Computed values

With DFT-PBE, we obtain for m-NbLaO$_4$ (at 4 GPa) a volume of 13.8 Å³ per atom. Experimentally, NbLaO4 (C2/c) at ambient pressure has a volume of 13.85 Å³/atom (diffraction).
With DFT (r2SCAN), we obtain for hexagonal close-packed Zr (+1% biaxial strain in the (0001) plane) a volume of 23.8 Å³ per atom. When unstrained Zr (P63/mmc) is measured, the volume is 23.28 Å³/atom (diffraction).
Calculations on Ti2InB (P63/mmc) with DFT (r2SCAN) yield a volume of 16.2 Å³ per atom.
With PET-OMAD-S (machine-learned potential), we obtain for AlBP2 (P-4m2) (+1% uniaxial strain along [100]) a volume of 15.8 Å³ per atom.
With PET-OMat-S+D3(BJ) (machine-learned potential), we obtain for BaCu$_2$S$_2$ (barium copper sulfide) (I4/mmm) (+1% biaxial strain in the (001) plane) a volume of 18.7 Å³ per atom. Experimentally, unstrained BaCu2S2 (Pnma) has a volume of 19.51 Å³/atom (diffraction).
With EAM (force field), we obtain for Al (Fm$\bar{3}$m) (at 15 GPa) a volume of 14.4 Å³ per atom. In the lab, Al (Fm-3m) at ambient pressure shows a volume of 16.60 Å³/atom (diffraction).
Calculations on AlB2-type ZrB2 (P6/mmm) (at 5 GPa) with DFT (r2SCAN) yield a volume of 10.1 Å³ per atom. Experiment gives ZrB2 (P6/mmm) at ambient pressure a volume of 10.18 Å³/atom (diffraction).
Calculations on ordered Ta$_{0.5}$Nb$_{0.5}$C (P$\bar{6}$m2) with PET-OMat-S (machine-learned potential) yield a volume of 13.3 Å³ per atom.
Calculations on fcc VH$_2$ (-0.5% biaxial strain in the (001) plane) with DFT-PBE yield a volume of 6.2 Å³ per atom. In experiments on unstrained VH2 (Fm-3m), the volume is 6.49 Å³/atom (diffraction).
With DFT-PBE, we obtain for rock-salt CaS (Fm-3m) a volume of 23.3 Å³ per atom. In the lab, it shows a volume of 23.03 Å³/atom (diffraction).
With r2SCAN+SOC, we obtain for tetragonal LaC$_2$ (I4/mmm) (-1.2% biaxial strain in the (001) plane) a volume of 16.8 Å³ per atom. Measurements on unstrained LaC2 (I4/mmm) find a volume of 16.95 Å³/atom (diffraction).
With DFT (r2SCAN), we obtain for TiWRuAl intermetallic (F$\bar{4}$3m) a volume of 15.0 Å³ per atom.
Calculations on beta-SiC (+1.5% uniaxial strain along [111]) with CHGNet 0.3.0 (machine-learned potential) yield a volume of 10.5 Å³ per atom. In experiments on unstrained SiC (F-43m), the volume is 10.35 Å³/atom (diffraction).
With DFT (r2SCAN), we obtain for L11 CuPt (+2% biaxial strain in the (0001) plane) a volume of 13.9 Å³ per atom.
With DFT-PBEsol, we obtain for B2 InY a volume of 25.4 Å³ per atom. Experimentally, it has a volume of 27.65 Å³/atom (diffraction).
With DFT-PBEsol, we obtain for ordered Sn$_{0.5}$Ge$_{0.25}$Si$_{0.25}$ (P$\bar{4}$m2) (+1.2% biaxial strain in the (001) plane) a volume of 28.2 Å³ per atom.
With DFT (r2SCAN), we obtain for rock-salt MgS a volume of 17.5 Å³ per atom. When it is measured, the volume is 17.61 Å³/atom (diffraction).
Calculations on alpha-GeTe (R3m) (+1% biaxial strain in the (0001) plane) with DFT-PBEsol yield a volume of 26.5 Å³ per atom. Experimentally, unstrained GeTe (Fm-3m) has a volume of 27.27 Å³/atom (diffraction).
Calculations on Ti$_2$CGe MAX phase (at 9 GPa) with DFT-PBEsol yield a volume of 12.4 Å³ per atom.
Calculations on BaMg2P2 (P-3m1) with PET-MAD-S 1.6+D3(BJ) (machine-learned potential) yield a volume of 24.7 Å³ per atom.
With DFT-PBE, we obtain for ordered In$_{0.5}$Al$_{0.5}$N (R3m) a volume of 13.2 Å³ per atom.
Calculations on AlB2-type HfB2 (P6/mmm) (at 10 GPa) with DFT-PBE yield a volume of 9.6 Å³ per atom. In experiments on HfB2 (P6/mmm) at ambient pressure, the volume is 9.90 Å³/atom (diffraction).
With GFN1-xTB (tight binding), we obtain for c-BP (+1.2% uniaxial strain along [111]) a volume of 12.1 Å³ per atom. As measured, unstrained BP (F-43m) has a volume of 11.68 Å³/atom (diffraction).
With DFT (r2SCAN), we obtain for AlB$_2$As$_3$ (I$\bar{4}$m2) a volume of 16.6 Å³ per atom.
Calculations on sphalerite ZnSe (-1.6% uniaxial strain along [001]) with Stillinger-Weber (force field) yield a volume of 22.7 Å³ per atom. Measurements on unstrained ZnSe (F-43m) find a volume of 22.76 Å³/atom (diffraction).
Calculations on CaCN$_2$ (R$\bar{3}$m) with WC yield a volume of 14.4 Å³ per atom. When it is measured, the volume is 14.54 Å³/atom (diffraction).
Calculations on NaCl-type SrTe (+2.4% biaxial strain in the (111) plane) with DFT-PBEsol yield a volume of 36.9 Å³ per atom.
Calculations on fluorite-type Sn$_2$Pt (-3% uniaxial strain along [111]) with MACE-MPA-0 (machine-learned potential) yield a volume of 23.4 Å³ per atom. Experimentally, unstrained Sn2Pt (Fm-3m) has a volume of 22.19 Å³/atom (diffraction).
Calculations on KYS$_2$ (potassium yttrium sulfide) (R$\bar{3}$m) (-0.75% biaxial strain in the (0001) plane) with PW91 yield a volume of 25.8 Å³ per atom. In the lab, unstrained KYS2 (R-3m) shows a volume of 25.54 Å³/atom (293 K, diffraction).
Calculations on NaCl-type SrSe (at 2 GPa) with DFT-PBE yield a volume of 29.9 Å³ per atom. Measurements on SrSe (Fm-3m) at ambient pressure find a volume of 30.23 Å³/atom (diffraction).
Calculations on HfMoN$_2$ (hafnium molybdenum nitride) (P$\bar{6}$m2) with DFT-PBEsol yield a volume of 10.6 Å³ per atom.
With DFT-PBEsol, we obtain for galena (PbS) (Fm$\bar{3}$m) a volume of 25.6 Å³ per atom. In experiments on PbS (Fm-3m), the volume is 26.15 Å³/atom (diffraction).